DFT results

Al3CoNi (P3m1, trigonal) by HSE06 hybrid DFT => V/N 13 A^3/atom
YbLa2O4I (P4/mmm, tetragonal) by r2SCAN meta-GGA => V/N 20 A^3/atom
NpP (Pm-3m) by r2SCAN meta-GGA => V/N 21 A^3/atom
Mg2Ru2O7 (Fd-3m, cubic) by r2SCAN meta-GGA => V/N 11 A^3/atom
CH4N2Se (P2_12_12, orthorhombic), under an applied pressure of 1 GPa by HSE06+D3 => V/N 11 A^3/atom
A15 V3Si (Pm-3n, cubic) by r2SCAN meta-GGA => V/N 13 A^3/atom; vs expt.: volume 13.15 Å³/atom (diffraction)
AgAuNiSn (P3m1, trigonal), under an applied pressure of 2.5 GPa by DFT-LDA => V/N 16 A^3/atom
ScTiNi4Al2 (P-6m2) by HSE06 hybrid DFT => V/N 14 A^3/atom
W3Co2Al3 (P-62m, hexagonal), biaxial ε_∥ = -2.4%, (11-20) plane by HSE06 hybrid DFT => V/N 14 A^3/atom
Zn3S2Te (P6_3mc, hexagonal) by HSE06 hybrid DFT => V/N 23 A^3/atom
Cu2C3S3 (P-1, triclinic) by DFT (PBEsol) => V/N 14 A^3/atom
BaAu4Sb2 (R-3m, rhombohedral) by PET-MAD-S 1.6 (machine-learned potential) => V/N 25 A^3/atom
Mg3Ga2O6 (R3m, rhombohedral) by HSEsol => V/N 11 A^3/atom
C6H16O14 (P-1, triclinic), under an applied pressure of 2 GPa by PET-OMAD-S+D3(BJ) (machine-learned potential) => V/N 7 A^3/atom; vs expt.: C6H16O14 (P-1) at ambient pressure: volume 7.50 Å³/atom (295 K, diffraction)
HgSnGePAs (Pm) by SOGGA => V/N 23 A^3/atom
Cu2CdSiSe2Te2 (C2, monoclinic) by PET-OMAD-S (machine-learned potential) => V/N 25 A^3/atom